| Formula | Symmetry | lab value | Method | Result |
|---|---|---|---|---|
| TaRhSi | Pnma | volume = 14.51 Å³/atom (diffraction) | r2SCAN+rVV10 | average volume per atom 14.4 Å³/atom |
| SrCaYBiO6 | P-1 | - | DFT-r2SCAN | average volume per atom 14.4 Å³/atom |
| Hf15RhSi16 | Cm, No. 8 | - | DFT-r2SCAN | bulk modulus B_0 150 GPa |
| HgBeSe2 | I-42d, No. 122 | - | DFT-r2SCAN | shear modulus of elasticity 29 GPa; tensile modulus 76 GPa |